Simulation summary

Q: What does HSE06 give for Au2InAlS2Se2 (C2) (-2% biaxial strain in the (010) plane)?
A: The calculated band-gap energy is 2.58 eV.

Q: What does mTASK give for K3AgCl4 (Cmmm)?
A: The effective mass of electrons is 0.94 mₑ.

Q: What does HISS give for MoNi (P4/nmm)?
A: The density of states within about 0.2 eV of the Fermi energy is 0.766 states/eV per atom and the mean Fermi velocity ⟨v_F⟩ is 2.707 10⁵ m/s.

Task: estimate the TM result for Be2Si2Bi3Sb (C2).
Answer: formation energy per atom 0.31 eV per atom

Q: What does MS2 give for HfNb2Si6 (C222)?
A: The density of states within about 0.2 eV of the Fermi energy is 0.222 states/eV per atom.

Task: estimate the HSE12s result for LaLu2In (P4/mmm).
Answer: bulk modulus B_0 42 GPa

Task: estimate the r²SCAN result for TiCo2Ga (Fm-3m) (+4.5% biaxial strain in the (001) plane).
Answer: atomic volume 12.7 Å^3/atom
As measured, unstrained TiCo2Ga (Fm-3m) has a volume of 12.47 Å³/atom (diffraction).

Task: estimate the vdW-DF-cx result for AgRhS2 (P-3m1).
Answer: atomic volume 17.0 Å^3/atom

Q: What does r²SCAN+D3(BJ) give for tetragonal antiperovskite Li2HOCl (remark: without LO-TO splitting)?
A: The maximum zone-center phonon frequency (no LO-TO splitting) is 3779 cm-1.

Q: What does r²SCAN give for GaAl4N2P3 (I-4m2)?
A: The formation energy per atom is -0.79 eV per atom.

Q: What does HSEsol give for wakefieldite (YVO4) (+1% uniaxial strain along [001])?
A: The calculated band-gap energy is 4.34 eV.
Experiment gives unstrained YVO4 (I41/amd) a band gap of 3.8 eV.

Task: estimate the WC result for TlAsF6 (R-3) (+3% biaxial strain in the (11-20) plane).
Answer: calculated E_g^dir 5.026 eV

Q: What does PBEsol give for Al7As6Sb (R3m)?
A: The atomic volume is 23.7 Å^3/atom.

Q: What does optB88-vdW give for HfZrSi (Ima2)?
A: The density of states within about 0.4 eV of the Fermi energy is 0.527 states/eV per atom and the ΔH_mix relative to Hf2Si (I4/mcm) and Zr2Si (I4/mcm) is 2.920 meV per atom.

Task: estimate the DD-RSH-CAM result for CuIrSiS4 (Imma) (on the lattice of CuIrGeS4).
Answer: calculated E_g^dir 2.239 eV

Task: estimate the mBEEF result for Al (Pm-3n).
Answer: density of states within about 0.2 eV of the Fermi energy 0.379 states/eV per atom